First-principles data

With GGA-PBEsol, we obtain for delafossite ScCuO₂ [R3̄m] (remark: without LO-TO splitting) a highest Γ-point phonon frequency of 693 cm-1.
With LDA, we obtain for Ge₃SeTe₂ [P3m1] (remark: without LO-TO splitting) a highest Γ-point phonon frequency of 191 cm-1.
Calculations on V2In [I4/mmm] (-3% biaxial strain in the (001) plane) with r²SCAN (remark: without LO-TO splitting) yield a highest Γ-point phonon frequency of 311 cm-1.
Calculations on β1-Cu3Al [Fm-3m] (+2% biaxial strain in the (111) plane, other dimensions held) with r²SCAN (remark: without LO-TO splitting) yield a highest Γ-point phonon frequency of 295 cm-1.
In experiments on CaO (Fm-3m), the highest zone-centre phonon is 311 cm⁻¹. Calculations on CaO [P6₃/mmc] with LDA (remark: without LO-TO splitting) yield a highest Γ-point phonon frequency of 399 cm-1.
With MACE-MPA-0 (machine-learned potential), we obtain for Hf₆N₂O [P3̄1m] (at a pressure of 2.5 GPa) (remark: without LO-TO splitting) a highest Γ-point phonon frequency of 484 cm-1.
Calculations on In₂Al₂P₃Sb [R3m] ((112̄0) in-plane biaxial strain of -1%) with r²SCAN (remark: without LO-TO splitting) yield a highest Γ-point phonon frequency of 444 cm-1.
Calculations on SnGe₅ [Imm2] ((010) in-plane biaxial strain of +3%) with GFN1-xTB (tight binding) (remark: without LO-TO splitting) yield a highest Γ-point phonon frequency of 231 cm-1.